monoclinic K2Sn2Se5 (space group C2/c, monoclinic), at 4.5 GPa / PET-MAD-S 1.6 (machine-learned potential) / average volume per atom: 26.4 Å^3/atom
trigonal ordered GeS0.8Se1.2 (space group P-3m1, trigonal), +2.4% biaxial strain in the (0001) plane / DFT (LDA) / average volume per atom: 20.3 Å^3/atom
orthorhombic Ir5Pd3Pb2Ge2 (space group Pmm2, orthorhombic), at 4.5 GPa / PET-OMat-S (machine-learned potential) / average volume per atom: 16.2 Å^3/atom
W2SeS6O3 (space group Cmmm) / DFT-PBE / average volume per atom: 22.2 Å^3/atom
Ti2NbMoS8 (space group C2/m), -1% biaxial strain in the (100) plane / GFN1-xTB (tight binding) / average volume per atom: 17.3 Å^3/atom
MnFeGe (space group P63/mmc), +1% biaxial strain in the (0001) plane / DFT (LDA) / average volume per atom: 11.5 Å^3/atom
alpha-PbO2-type TiO2, +1% uniaxial strain along [001] / GFN1-xTB (tight binding) / average volume per atom: 9.2 Å^3/atom [measured: unstrained TiO2 (P42/mnm): volume 10.41 Å³/atom (diffraction)]
TaNb2N3 (space group C2/m), at 2.5 GPa / PET-OMAD-S (machine-learned potential) / average volume per atom: 10.4 Å^3/atom
Ga5InN6 (space group P3m1), +1% biaxial strain in the (0001) plane / r2SCAN+rVV10 / average volume per atom: 12.1 Å^3/atom
trigonal Al2Cu (space group P-3m1, trigonal), +1.5% biaxial strain in the (11-20) plane / EAM (force field) (remark: doubtful: it relaxed to a cell whose proportions differ from the given one's by over 8%) / average volume per atom: 15.4 Å^3/atom [measured: unstrained Al2Cu (I4/mcm): volume 14.96 Å³/atom (diffraction)]
Ga2Al2N3P (space group Pmm2) / MS2 / average volume per atom: 12.7 Å^3/atom
RuCoAl (space group Cmcm), +3% biaxial strain in the (001) plane / SevenNet-0 (machine-learned potential) / average volume per atom: 13.1 Å^3/atom